{"compound": "C6H6Cl6FeO9Ru2", "space_group": "P-1, #2", "system": "external pressure of 1.5 GPa", "method": "rVV10", "volume [A^3/atom]": 14.6, "observed": "C6H6Cl6FeO9Ru2 (P-1) at ambient pressure: volume 16.04 Å³/atom (120 K, diffraction)"}
{"compound": "lithium manganese oxide (Li14Mn2O9)", "space_group": "P-3, #147", "system": "biaxially strained by +1% in the (0001) plane", "method": "r2SCAN+rVV10", "volume [A^3/atom]": 9.3}
{"compound": "intermetallic SrCa3MgIn3", "space_group": "R3m, #160", "system": "R3m chemical order, 25% hetero-pairs", "method": "r2SCAN meta-GGA", "volume [A^3/atom]": 30.0}
{"compound": "lithium aluminum gallium selenide (Li2AlGaSe4)", "space_group": "I-4, #82", "method": "DFT (PBEsol)", "volume [A^3/atom]": 23.0}
{"compound": "Ti2N2S", "space_group": "P-3m1, #164", "method": "r2SCAN meta-GGA", "volume [A^3/atom]": 12.1}
{"compound": "intermetallic TaTiCo6", "space_group": "I4mm, #107", "method": "r2SCAN meta-GGA", "remark": "doubtful", "volume [A^3/atom]": 11.9}
{"compound": "W3S2Se4", "space_group": "P3m1", "system": "+1% uniaxial strain along [11-20]", "method": "rev-vdW-DF2", "volume [A^3/atom]": 20.4}
{"compound": "ethenetetracarbonitrile (C6N4)", "space_group": "P2_1/c, #14", "system": "biaxially strained by -0.8% in the (010) plane", "method": "SevenNet-l3i5+D3(BJ) (machine-learned potential)", "volume [A^3/atom]": 15.3}